We ran r²SCAN on PbCdSSe [C2/m] and found that its volume per atom is 24.7 Å³/atom.
When LaAgO [P4/nmm] is calculated with r2SCAN+D4, the volume per atom is 21.1 Å³/atom.
When Y₂PtAl [Amm2] is calculated with BEEF-vdW, the volume per atom is 23.8 Å³/atom.
We ran HSE06 on Ni₂Au [I4/mmm] (remark: doubtful: it relaxed to a cell whose proportions differ from the given one's by over 8%) and found that its volume per atom is 13.4 Å³/atom.
When Y3ScO6 [R-3] is calculated with MACE-MPA-0 (machine-learned potential), the volume per atom is 14.5 Å³/atom.
When MgAgCu₂ [I4̄m2] is calculated with rSCAN, the volume per atom is 14.5 Å³/atom.
We ran HSE06 on Si₃CSn₂ [Imm2] (+0.75% biaxial strain in the (100) plane) and found that its volume per atom is 20.7 Å³/atom.
Measurements on AuOCl (R-3) find a volume of 18.98 Å³/atom (diffraction). When AuOCl (gold oxychloride) [P1̄] is calculated with HSE06+D3(BJ), the volume per atom is 18.2 Å³/atom.
We ran r²SCAN on SrSnH₆ [Fm3̄m] and found that its volume per atom is 18.8 Å³/atom.
When Zn₄SSe₃ [P3m1] (-1.5% biaxial strain in the (0001) plane) is calculated with r²SCAN, the volume per atom is 21.5 Å³/atom.
We ran PET-OMAD-S (machine-learned potential) on Hf3GaN2 [Immm] and found that its volume per atom is 14.1 Å³/atom.
As measured, MoS2 (R3m) has a volume of 17.61 Å³/atom (diffraction). When 3R-molybdenum disulphide is calculated with optPBE-vdW, the volume per atom is 18.8 Å³/atom.